{"compound": "Zr3CN2", "space_group": "Cm, no. 8", "method": "SOGGA11", "mean atomic volume [Å^3/atom]": 12.5}
{"compound": "NiMg2O3", "space_group": "Immm, no. 71", "system": "-0.5% strain applied along the [100] axis", "method": "PBE0-1/3", "mean atomic volume [Å^3/atom]": 9.1}
{"compound": "Al3Zr2Hf2", "space_group": "P6/mmm, no. 191", "method": "LDA", "mean atomic volume [Å^3/atom]": 18.4}
{"compound": "BaIn4Bi2", "space_group": "C2/m", "method": "N12", "mean atomic volume [Å^3/atom]": 29.9}
{"compound": "TaNb2N3", "space_group": "Amm2", "method": "optB88-vdW", "mean atomic volume [Å^3/atom]": 11.1}
{"compound": "GeN3Cl", "space_group": "P21/m", "method": "MACE-MPA-0 (machine-learned potential)", "remark": "doubtful: it relaxed to a cell whose proportions differ from the given one's by over 8%", "mean atomic volume [Å^3/atom]": 19.6}
{"compound": "ordered Ba0.5Sr1.5MgSb2", "space_group": "Cm, no. 8", "method": "GGA-PBEsol", "mean atomic volume [Å^3/atom]": 34.3}
{"compound": "BiAuSrBa", "space_group": "F-43m, no. 216", "method": "GGA-PBEsol", "mean atomic volume [Å^3/atom]": 32.4}
{"compound": "Al2InP2As", "space_group": "I-4m2, no. 119", "method": "HSE03", "mean atomic volume [Å^3/atom]": 22.9}
{"compound": "magnesium pyrovanadate (Mg2V2O7)", "space_group": "C2/m, no. 12", "method": "SCAN+rVV10", "mean atomic volume [Å^3/atom]": 11.9, "expt.": "Mg2V2O7 (P-1): volume = 12.13 Å³/atom (diffraction)"}
{"compound": "CuAl5", "space_group": "P-62m", "method": "GGA-PBEsol", "mean atomic volume [Å^3/atom]": 15.3}
{"compound": "WCa2Se5", "space_group": "C2, no. 5", "method": "GGA-PBEsol", "mean atomic volume [Å^3/atom]": 28.7}